Computed values

compound	space group	case	measured	theory	remark	ionisation energy [eV]
CuInS2	-	(010) film, about 8 Å thick (on the ordered crystal's own axes), with Se for the outermost S	-	HISS	-	6.24
CaLi2I4(110) surface	C2/m	slab thickness = 13.0 Å	-	HSE06	-	7.17
rutile-type SiO2(100) surface	-	slab thickness = 10.5 Å	SiO2 (amorphous): ionisation energy = 9.4 eV	LDA	-	8.88
GeTe2(001) surface	C2/c	slab thickness = 20.1 Å	-	HSE12s	doubtful: this k-mesh is coarse for a metal	5.72
CaBa2SeO6(110) surface	Fm-3m	slab thickness = 5.8 Å	-	HISS+SOC	-	6.21
AuScBaS3(010) surface	P2_1/m	slab thickness = 9.8 Å	-	PBEsol	-	5.03
BaHOCl(010) surface	Pnma	slab thickness = 7.1 Å	-	vdW-DF-cx	-	5.29
NbAgSe3(100) surface	Cmcm	slab thickness = 3.5 Å	-	PBEsol	-	5.73
BeNaP(11-20) surface	P6_3/mmc	slab thickness = 9.2 Å	-	LDA	-	4.88
ScIn3AlN5	Imm2	(100) surface, 3.4 Å film	-	HSE06	-	5.09
V2Ba2O7(110) surface	C2/m	slab thickness = 18.5 Å	-	HSE06	-	6.66
ZrSe2	P6_3mc	nanosheet, 3L	ZrSe2 (P-3m1): ionisation energy = 6.12 eV (single crystal, (001) face, photoemission)	r²SCAN+rVV10	doubtful	6.00